DFT results

Task: estimate the rev-vdW-DF2 result for a (010) slab of iridium monosilicide in Pnma, #62 (axes: 5.6 × 3.3 × 6.3 Å) (remark: not checked against measurements).
Answer: work function φ 5.1 eV
In the lab, IrSi (Pnma) shows a work function of 5.08 eV (photoemission in UHV).

Task: estimate the r2SCAN+rVV10 result for Co(0001) with Ru in a quarter of its top layer (remark: the added element's arrangement is assumed).
Answer: work function φ 5.2 eV

Q: What does LDA on rescaled PBEsol geometries give for a (221) slab of iridium in Fm$\bar{3}$m, #225 (stepped surface with (111) terraces, unreconstructed) (remark: not checked against measurements)?
A: The work function φ is 5.5 eV.
Experiment gives Ir (A1 (fcc), Fm-3m) a work function of 5.03 eV (thermionic emission).

Q: What does DFT (r2SCAN) give for a (0001) slab of tungsten monocarbide in P$\bar{6}$m2, #187 (WC structure, slab thickness 17.0 Å, relaxed in a 1×1 cell, interlayer spacing 1.42 Å at the cut, C and W terminations on opposite surfaces)?
A: The work function φ (on the side cut with C outermost) is 6.3 eV and the work function φ (on the side cut with W outermost) is 5.1 eV.

Q: What does optB88-vdW//rev-vdW-DF2 give for a (331) slab of cobalt disilicide in Fm$\bar{3}$m, #225 (outer planes as cut: Si/Co/Si/Si at depths of 0.0/0.3/0.6/1.2 Å) (remark: not checked against measurements)?
A: The work function φ is 5.1 eV.
Experimentally, CoSi2 (Fm-3m) has a work function of 4.4 eV.

Task: estimate the optB88-vdW//rev-vdW-DF2 result for a (101) slab of pentamolybdenum trisilicide in I4/mcm, #140 (outer planes as cut: Si/Mo/MoSi/Mo at depths of 0.0/0.3/0.4/0.5 Å, axes: 9.7 × 9.7 × 4.9 Å) (remark: not checked against measurements).
Answer: work function φ 4.7 eV

Task: estimate the RPBE result for one layer of pseudomorphic Co on Cu(100) (remark: the added element's arrangement is assumed).
Answer: work function φ 4.5 eV

Q: What does r2SCAN+rVV10 on rescaled PBEsol geometries give for the (3 -1 1) surface of NiAl in Pm-3m (unreconstructed, vicinal to Al-ended (100), second lowest-energy edge termination in PBEsol at midway chemical potentials, whose least coordinated atom is Al with 6 neighbours, stoichiometric) (remark: not checked against measurements)?
A: The work function φ is 3.9 eV.